First-principles data

compound, symmetry, case, theory, remark, result, observed
rock-salt ScSe, Fm-3m, -, PBEsol, -, "ρ_calc 5.241 g/cm³; average nearest-neighbor distance ⟨dNN⟩ 2.698 Å; lattice parameter a 5.395 Å; ⟨dNN⟩ (Se site, 6-fold coordination) 2.698 Å", a = 5.437 Å (diffraction)
TiWN, I4_1md, -, PW91, doubtful: it includes the strain energy of another functional's geometry, enthalpy of formation -0.8 eV per atom, -
ordered YSc0.5Al0.5N2, R-3m, -, PBEsol, -, volume 12 Å3/atom, -
ordered Ta0.5Nb0.5Ag, P4/mmm, -, r²SCAN, -, volume 17 Å3/atom, -
Y4P3S, Pm-3m, -, PBEsol, -, density of states within about 0.4 eV of the Fermi energy 0.202 states/eV per atom; isotropic shear modulus μ (Hill approximation) 64.86 GPa; VRH Young's modulus 158.8 GPa; largest normal-mode wavenumber at the simulation cell's Brillouin-zone center 298.2 1/cm; mixing energy relative to YS and YP in the Fm-3m structure -59.43 meV per atom; Hill-averaged Poisson ratio 0.224, -
ordered Hf0.75Ti0.25C, Pm-3m, -, PBEsol, -, vL (polycrystal) 6.735 km s⁻¹; transverse acoustic velocity vT in polycrystalline form 4.120 km s⁻¹; elastic Debye temperature θD 596.4 K, -
Sc3Rh2Au, P-3m1, -, PET-OMAD-S (machine-learned potential), -, transverse acoustic velocity vT in polycrystalline form 2.001 km s⁻¹; elastic Debye temperature θD 261.3 K, -
AlBN2, Cm, "+1% (001) biaxial strain, out-of-plane dimension fixed", HSE06@PBE, -, theoretical bandgap energy 4.2 eV, -